DFT results

Q: What does PET-OMat-S (machine-learned potential) give for SnAsF (F-43m, cubic) (at 6 GPa)?
A: The mean atomic volume is 19 Å^3/atom.

Task: estimate the LDA result for BiAlO3 (R3m, rhombohedral) (+1.5% biaxial strain in the (0001) plane).
Answer: mean atomic volume 11 Å^3/atom

Q: What does RPBE give for rocksalt RbF (Fm-3m, cubic)?
A: The mean atomic volume is 26 Å^3/atom.
When it is measured, the volume is 22.43 Å³/atom (diffraction).

Q: What does PET-OMat-S (machine-learned potential) give for VPd2Pb (Fm-3m) (remark: not the ground state)?
A: The mean atomic volume is 18 Å^3/atom.

Task: estimate the rigid-ion Morse (force field) result for ordered Mg0.5Zn0.5O (P3m1, trigonal).
Answer: mean atomic volume 12 Å^3/atom

Q: What does PBEsol give for CsPbBr2I (P4/mmm, tetragonal)?
A: The mean atomic volume is 43 Å^3/atom.

Task: estimate the PET-OMat-S (machine-learned potential) result for NbSi5C6 (P3m1, trigonal).
Answer: mean atomic volume 11 Å^3/atom

Task: estimate the LDA result for LaY (R3m, rhombohedral) (-0.5% biaxial strain in the (0001) plane).
Answer: mean atomic volume 32 Å^3/atom

Task: estimate the PET-MAD-S 1.6 (machine-learned potential) result for wurtzite CdSe (P63mc) (started as wurtzite).
Answer: mean atomic volume 29 Å^3/atom
When it is measured, the volume is 28.05 Å³/atom (diffraction).

Q: What does r2SCAN give for stannite Cu2ZnGeTe4 (+1% biaxial strain in the (001) plane)?
A: The mean atomic volume is 27 Å^3/atom.

Task: estimate the PET-OMAD-S (machine-learned potential) result for BaCaF2Cl2 (R-3m, rhombohedral).
Answer: mean atomic volume 23 Å^3/atom

Q: What does vdW-DF-cx give for Ba4ICl7 (Pm)?
A: The mean atomic volume is 30 Å^3/atom.

Task: estimate the PET-OMat-S+D3(BJ) (machine-learned potential) result for VCl2I2 (Cmmm, orthorhombic).
Answer: mean atomic volume 28 Å^3/atom

Q: What does PBE give for Zn2GeSiN4 (P21, monoclinic) (+1.5% biaxial strain in the (100) plane)?
A: The mean atomic volume is 11 Å^3/atom.

Task: estimate the PBEsol result for TaWPt2Te8 (P2/m, monoclinic).
Answer: mean atomic volume 26 Å^3/atom

Q: What does PET-MAD-S 1.6 (machine-learned potential) give for ordered AlAs0.5Sb0.5 (R3m, rhombohedral)?
A: The mean atomic volume is 26 Å^3/atom.

Task: estimate the PBE+U result for ordered Hf0.5Ti0.5O2 (Pmc21, orthorhombic).
Answer: mean atomic volume 19 Å^3/atom

Task: estimate the PET-OMat-S (machine-learned potential) result for Y2O2Te (I4/mmm).
Answer: mean atomic volume 19 Å^3/atom

Task: estimate the PBE result for Zr2AlN (P63/mmc) (+1% biaxial strain in the (0001) plane).
Answer: mean atomic volume 17 Å^3/atom

Q: What does SevenNet-0 (machine-learned potential) give for WAs2 (P6222, hexagonal)?
A: The mean atomic volume is 16 Å^3/atom.

Q: What does PBEsol give for Ga2AsSb (P3m1)?
A: The mean atomic volume is 26 Å^3/atom.

Task: estimate the SevenNet-0 (machine-learned potential) result for pyrochlore Y2Hf2O7 (Fd-3m).
Answer: mean atomic volume 13 Å^3/atom

Task: estimate the PBEsol result for CdZnSi2Se6 (R3, rhombohedral).
Answer: mean atomic volume 22 Å^3/atom

Q: What does revPBE give for Sr2ZrGeO6 (Fm-3m, cubic)?
A: The mean atomic volume is 13 Å^3/atom.

Task: estimate the PBEsol result for CeNiSn (P63/mmc, hexagonal).
Answer: mean atomic volume 21 Å^3/atom
Experiment gives CeNiSn (Pnma) a volume of 21.77 Å³/atom (diffraction).

Q: What does PBEsol give for Sr2SnPbO6 (P4/mmm, tetragonal)?
A: The mean atomic volume is 14 Å^3/atom.

Task: estimate the MACE-MPA-0 (machine-learned potential) result for Ba3ZnTa2O9 (P-3m1, trigonal).
Answer: mean atomic volume 14 Å^3/atom

Q: What does PBEsol give for InGa3N4 (Cm)?
A: The mean atomic volume is 12 Å^3/atom.

Q: What does PBEsol give for InGa5N4As2 (Cm) (-1.5% uniaxial strain along [010])?
A: The mean atomic volume is 15 Å^3/atom.

Q: What does PBE+U give for Ca2MnGe2O8 (P4bm, tetragonal)?
A: The mean atomic volume is 14 Å^3/atom.

Task: estimate the PBEsol result for HfNbN2 (P-6m2, hexagonal).
Answer: mean atomic volume 11 Å^3/atom

Q: What does MEAM (force field) give for Mn2FeNi (P2/m, monoclinic) (-1.6% biaxial strain in the (001) plane)?
A: The mean atomic volume is 12 Å^3/atom.